According to PET-OMat-S (machine-learned potential), Nb2AuC (space group Cmcm) has a volume of 15 A^3/atom.

When bulk BaCu2Se2 (Pnma) is measured, the band gap is 1.8 eV (powder, 295 K, diffuse reflectance). At the HISS+SOC level, the (11-20) surface of BaCu2Se2 (space group P-3m1) (8.3 Å film) shows a computed band gap E_g of 2.2 eV.

At the PBEsol level, As substituting for S in RbAuZnS2 (space group C2/m) (1 in 12) shows a ΔE_sub of 2.0 eV.

At the LDA level, Ca2NbN3 (space group C2/c) shows a computed band gap E_g of 1.0 eV.

At the PBEsol level, BaCF(0 1 0) (space group C2/m) (slab thickness = 6.5 Å) shows a computed band gap E_g of 3.0 eV.

At the PBEsol level, MnNi6Sb (space group P-6m2) (remark: not the ground state) shows an average DOS within approximately ±0.4 eV of the Fermi level of 1.109 states/eV per atom, an electron spin polarization in an energy window around E_F of 6.92 % and a highest spin magnetic moment among all atomic sites of 3.367 Bohr magnetons.

According to r2SCAN, the neutral lithium vacancy in elpasolite-type K2LiFeF6 (40-site supercell, all Δμ = 0 relative to the elemental phases) (remark: doubtful) has an E_form of 5.8 eV.

At the TM level, a neutral native aluminum interstitial in Sr2Pd3AlSi4 (space group P-4m2) (30-site supercell, all Δμ = 0 relative to the elemental phases) (remark: doubtful: it includes the strain energy of another functional's geometry) shows an E_form of 1.5 eV.

According to SG4, a tellurium atom occupying a bismuth lattice site in SrCuBi (space group P-6m2) (1 out of 8) has an average DOS within approximately ±0.4 eV of the Fermi level of 0.311 states/eV per atom.

At the r2SCAN level, an antimony atom occupying a germanium lattice site (site 2 of 3) in Ca2Pt3PdGe4 (space group C222) (1 out of 12) shows an average DOS within approximately ±0.4 eV of the Fermi level of 0.436 states/eV per atom.

According to r2SCAN, CsClF2 (space group C2/m) has a length of lattice vector a of 8.544 angstrom, a lattice parameter b of 4.925 angstrom, a unit-cell parameter c of 5.557 angstrom, a density of 3.006 g/cm^3, a mean nearest-neighbour (NN) spacing of 2.151 angstrom and a β angle of the conventional unit cell of 102.8 deg.

According to LDA, Si2GeSn(1 0 0) (space group Ama2) (H-capped slab of thickness 8.0 Å) has a computed minimum direct band gap of 1.018 eV.

At the PBEsol level, Ru2Co3Ni2 (space group R3m) shows a ΔE_f of 0.2 eV/atom.

According to HSE06@PBE, a sheet of BiSb3SeTe5 (space group Cm) (2 layers) (remark: doubtful) has an ionization potential of 4.8 eV.

According to PBEsol, the (010) surface of Sr2HfTe4 (space group Pbam) (13.1 Å film) has an E_vac − E_CBM of 3.8 eV.

At the WC level, BaSrCaTcO6 (space group I-4) shows an average DOS within approximately ±0.4 eV of the Fermi level of 0.532 states/eV per atom.

According to HSE06, a cesium atom occupying a rubidium lattice site in Rb2NaHgF6 (space group I4/m) (doped with 25% cesium) (remark: doubtful: the average over energy may be far from the value at the Fermi level itself, and can even change the other way) has an average DOS within approximately ±0.4 eV of the Fermi level of 0.279 states/eV per atom.

According to HSEsol, WCrFeAl (space group F-43m) has a magnetic moment per atom of 0.3 μB/atom.

At the SOGGA level, Sr3Au2Sn3Pb (space group Cm) shows a volume of 28 A^3/atom.

According to r2SCAN, the neutral radium vacancy in RaSrBr4 (space group R-3m) (24 atoms per supercell) has a mean radial displacement of the defect's first coordination shell (positive outward) of 0.051 angstrom and a max. displacement of host atoms of 0.095 angstrom.

At the PBEsol+DMFT level, Mn8FeCoPt6 (space group Fmmm) (remark: not the ground state) shows a largest long-lived d-shell local moment in the paramagnetic state of 3.797 Bohr magnetons and a highest instantaneous on-site magnetic moment of the d electrons of 3.916 Bohr magnetons.

According to HSE06, ilmenite-type zinc metatitanate(10-11) (slab thickness = 16.7 Å) has an ionization potential of 7.7 eV.

According to TASK, an ultrathin sheet of CdSnSCl2 (space group Cmcm) (2-layer stack) has an E_vac − E_CBM of 2.3 eV.

According to r²SCAN+rVV10, a magnesium atom occupying a lithium lattice site in layered LiRhO2 (1 out of 13) has a highest spin magnetic moment among all atomic sites of 0.090 Bohr magnetons.

According to PET-OMAD-S (machine-learned potential), an aluminum atom occupying a silicon lattice site (next to 4 Si) in SnGe2Si5 (space group I-42m) (1 out of 25) has a ΔE_sub of 0.5 eV.

At the r2SCAN level, CeCoSb2(1 0 0) (space group P4/nmm) (slab thickness = 6.5 Å) (remark: doubtful) shows a WF of 3.9 eV.

At the r2SCAN level, Zr3Rh2PdIn3 (space group P-62m) shows a bulk modulus B of 142 GPa.

At the LDA level, LiRhS2(10-10) (space group P-3m1) (slab thickness = 12.4 Å) shows an E_vac − E_CBM of 5.3 eV.

According to r²SCAN+D3(BJ)+SOC, ScZr2Zn3(1 0 1) (space group P4/mmm) (slab thickness = 12.4 Å) (remark: doubtful: it includes the strain energy of another functional's geometry) has a γ_surf of 2.1 J/m2.

According to HISS, MgCo4Ga3 (space group R-3m) has an average DOS within approximately ±0.2 eV of the Fermi level of 0.155 states/eV per atom.

According to HSE06, Y2Sc4AlN7 (space group R-3m) has a computed largest gap near E_F of 1.020 eV and a computed highest occupied to lowest unoccupied eigenvalue gap of 1.020 eV.

According to r2SCAN, Ba substituting for Sr (3-fold site) in Sr5Pd2In (space group Fmmm) (1 in 20) has a length of lattice vector a of 11.85 angstrom, a lattice parameter b of 11.88 angstrom, a unit-cell parameter c of 15.48 angstrom, a doped-site bond distance d_avg, averaged over the 3 nearest neighbours of 3.280 angstrom and a volumetric strain based on volume per atom of 0.776 %.